Calculated properties

We ran RPBE on MgCdSe2 [R3m] (+1% biaxial strain in the (10-10) plane) and found that its volume per atom is 30 A^3/atom.
When Fe2PdRu [P4/mmm, tetragonal] (-0.75% biaxial strain in the (100) plane) is calculated with MACE-MPA-0 (machine-learned potential) (remark: not the ground state), the volume per atom is 14 A^3/atom.
We ran PBEsol on rhombohedral AlBiO3 [R3c, rhombohedral] (+1.2% uniaxial strain along [0001]) and found that its volume per atom is 11 A^3/atom.
When Zr3Mo3GaSn [R3] (+1.5% uniaxial strain along [1-100]) is calculated with LDA, the volume per atom is 18 A^3/atom.
We ran PBEsol on GdP [Fm-3m] and found that its volume per atom is 23 A^3/atom.
We ran PBE on B2C2Cd3Si3 [P-6m2, hexagonal] and found that its volume per atom is 15 A^3/atom.
When MgCdTe2 [I-42d] (+3% uniaxial strain along [001]) is calculated with PBE, the volume per atom is 36 A^3/atom.
When C15 Co2Ti (+3% uniaxial strain along [001]) is calculated with EAM (force field), the volume per atom is 13 A^3/atom. In experiments on unstrained Co2Ti (Fd-3m), the volume is 12.55 Å³/atom (diffraction).